Simulation summary

- Ca3Y5Al4 (space group #123), element: Ca: PET-MAD, harmonic, on a structure that the potential relaxed and DFT didn't lowest optical phonon at Γ (negative if imaginary) by a learned potential 40 cm⁻¹, highest phonon at Γ without the LO shift by a learned potential 235 cm⁻¹, lowest phonon among the waves that double the cell (negative if imaginary) by a learned potential 15 cm⁻¹, most imaginary phonon (negative, or 0 if there is none) by a learned potential 0 cm⁻¹, top of the phonon spectrum by a learned potential 264 cm⁻¹, mean phonon frequency by a learned potential 152 cm⁻¹
- ScPdZn (space group #189): a learned potential, harmonic, on a structure that the potential relaxed and DFT didn't lowest optical phonon at Γ (negative if imaginary) by a learned potential 79 cm⁻¹, highest phonon at Γ without the LO shift by a learned potential 220 cm⁻¹, lowest phonon among the waves that double the cell (negative if imaginary) by a learned potential 29 cm⁻¹, most imaginary phonon (negative, or 0 if there is none) by a learned potential 0 cm⁻¹, top of the phonon spectrum by a learned potential 236 cm⁻¹, mean phonon frequency by a learned potential 145 cm⁻¹
- PdAsH (space group #74): PET-OMAD, harmonic (on a structure that the potential relaxed and DFT didn't) lowest optical phonon at Γ (negative if imaginary) by a learned potential 75 cm⁻¹, highest phonon at Γ without the LO shift by a learned potential 945 cm⁻¹, lowest phonon among the waves that double the cell (negative if imaginary) by a learned potential 48 cm⁻¹, most imaginary phonon (negative, or 0 if there is none) by a learned potential 0 cm⁻¹, top of the phonon spectrum by a learned potential 1019 cm⁻¹, mean phonon frequency by a learned potential 323 cm⁻¹
- TlPbLaBr6 (space group #174): a learned potential, harmonic, on a structure that the potential relaxed and DFT didn't lowest optical phonon at Γ (negative if imaginary) by a learned potential -21 cm⁻¹, highest phonon at Γ without the LO shift by a learned potential 164 cm⁻¹, lowest phonon among the waves that double the cell (negative if imaginary) by a learned potential -18 cm⁻¹, most imaginary phonon (negative, or 0 if there is none) by a learned potential -21 cm⁻¹, top of the phonon spectrum by a learned potential 186 cm⁻¹
- LiAgTe (space group #216), element: Ag: PET-OMAD, harmonic (on a structure that the potential relaxed and DFT didn't) lowest optical phonon at Γ (negative if imaginary) by a learned potential 102 cm⁻¹, highest phonon at Γ without the LO shift by a learned potential 229 cm⁻¹, lowest phonon among the waves that double the cell (negative if imaginary) by a learned potential -14 cm⁻¹, most imaginary phonon (negative, or 0 if there is none) by a learned potential -14 cm⁻¹, top of the phonon spectrum by a learned potential 272 cm⁻¹
- Na3AlF6 (space group #146): a learned potential, harmonic, on a structure that the potential relaxed and DFT didn't lowest optical phonon at Γ (negative if imaginary) by a learned potential 107 cm⁻¹, highest phonon at Γ without the LO shift by a learned potential 591 cm⁻¹, lowest phonon among the waves that double the cell (negative if imaginary) by a learned potential 70 cm⁻¹, most imaginary phonon (negative, or 0 if there is none) by a learned potential 0 cm⁻¹, top of the phonon spectrum by a learned potential 682 cm⁻¹, mean phonon frequency by a learned potential 294 cm⁻¹; vs experiment: Na3AlF6 (P21/c): highest zone-centre phonon = 608 cm⁻¹ (powder, 295 K, ATR infrared)